cubic CaF6Zr / AFQMC on the volume (with the RPA's size correction) / bulk modulus from auxiliary-field quantum Monte Carlo: 62.4 GPa / V_0 (AFQMC): 19.31 Å3/atom / relative change in cell volume on going from DFT to auxiliary-field QMC: -0.6 % [measured: bulk modulus = 37 GPa (300 K)]
ZnAlSbTe [Pmn21] / HSE06 / calculated E_g (direct): 2.22 eV
Mn2SiO4 [Pnma], (100) surface / r2SCAN+U / surface energy σ: 0.8 J m⁻²
Ge3Sc5 [P63/mcm] / r2SCAN / bulk elastic modulus: 91 GPa
CdLiO2Rb [C2/m] / r2SCAN / theoretical density: 5.01 g/cm3 / energy above the convex hull of competing phases: 3 meV per atom / cohesive energy of the solid: 3.29 eV per atom
NbS3-I [P-1] / r2SCAN+rVV10 / modulus of rigidity (G): 28 GPa / elastic modulus: 70 GPa
MoN2Zn [P63mc] / r2SCAN / heat of formation: -0.4 eV per atom
Ba3PdIn2 [Pnma] / r2SCAN / heat of formation: -0.5 eV per atom
TlSe-type GaInTe2 / r2SCAN+rVV10 / heat of formation: -0.3 eV per atom
LiYS2 [R-3m] / r2SCAN+rVV10, at 300 K with vibrations / V(300 K) from r2SCAN with phonon contributions: 20.59 Å3/atom
CCsF3O [P21/c] / r2SCAN / bulk elastic modulus: 15 GPa
LuO3V perovskite / r2SCAN+U / largest site-resolved magnetic moment: 1.52 μB / spontaneous magnetization: 0.43 T / energetic preference for ferromagnetism over the lowest-lying alternative ordering: 5 meV per magnetic atom [measured: ordered moment = 1.18 μB (distorted perovskite, for V, 4.2 K, neutron diffraction)]
RbCuZrS3 [Cmcm], (010) surface / r2SCAN / surface energy σ: 0.4 J m⁻²
Mg2InSbN4 [Pmn21] / HSE06 / calculated E_g (direct): 2.24 eV / calculated band gap in the presence of spin-orbit coupling: 2.24 eV
CaAuAs [P63/mmc] / r2SCAN+rVV10 / modulus of rigidity (G): 34 GPa / elastic modulus: 88 GPa
Sr4Fe3O10 [I4/mmm] / PBEsol+DMFT at 600 K / share of the density of states projected onto magnetic ions at the poorer edge of that gap: 0.00 %